First-principles data

Q: What does HSE06 give for Cu4TiTe4 in R3m?
A: The calculated smallest direct gap is 0.49 eV.

Task: estimate the r2SCAN result for NdMnNiGe2 in Cccm, orthorhombic (remark: 4f moments left out).
Answer: total magnetic moment per atom 0.00 μB/atom

Q: What does r2SCAN give for a neutral Li vacancy in LiLuO2 in I41/amd?
A: The vacancy-induced Δμ_tot is 0.00 μB.

Q: What does r2SCAN give for K3InP2 in Ibam?
A: The formation energy per atom is -0.54 eV atom⁻¹.

Q: What does r2SCAN+U give for Mg2NiIrO6 in P-1, triclinic?
A: The mean atomic volume is 10.8 Å³ per atom.

Experimentally, Cs2MnSnTe4 (Fddd) has a volume of 41.67 Å³/atom (diffraction).
Task: estimate the PBE result for Cs2MnSnTe4 in Fddd, orthorhombic.
Answer: mean atomic volume 44.2 Å³ per atom

Task: estimate the r2SCAN result for LiFePdF6 in R3, rhombohedral (remark: the magnetic order is undecided).
Answer: max. atomic moment 3.94 μB and saturation magnetization 0.32 T

Task: estimate the PBE result for Re2B3 in P63/mmc, hexagonal.
Answer: calculated electronic band gap 0.00 eV

Task: estimate the r2SCAN+U result for Rb6V11O28 in Pm, monoclinic (remark: the magnetic order is undecided).
Answer: max. atomic moment 1.45 μB and saturation magnetization 0.09 T

Task: estimate the r2SCAN result for NiAuSb2 in P-3m1, trigonal.
Answer: calculated electronic band gap 0.00 eV

Q: What does r2SCAN give for RbBaGaBi2 in Cmc21, orthorhombic?
A: The mean atomic volume is 41.1 Å³ per atom.

Task: estimate the r2SCAN+U result for colquiriite-type LiCaCrF6.
Answer: formation energy per atom -3.51 eV atom⁻¹

Task: estimate the r2SCAN+rVV10 result for Rb3LiBe4As4 in Cm.
Answer: formation energy per atom -0.51 eV atom⁻¹

Task: estimate the r2SCANh result for vanadium oxyhydroxide in Pc, monoclinic.
Answer: calculated electronic band gap 1.62 eV

As measured, Ag4P2O7 (phase not stated) has a formation enthalpy of -453 kcal/mol (298 K).
Task: estimate the r2SCAN result for Ag4P2O7 in Cm.
Answer: formation energy per atom -1.39 eV atom⁻¹

Task: estimate the r2SCAN result for TlBiOF2 in P21/m, monoclinic.
Answer: calculated density 7.75 g/cm³, E_compound − E_competing phases 37 meV atom⁻¹ and cohesive energy 3.68 eV atom⁻¹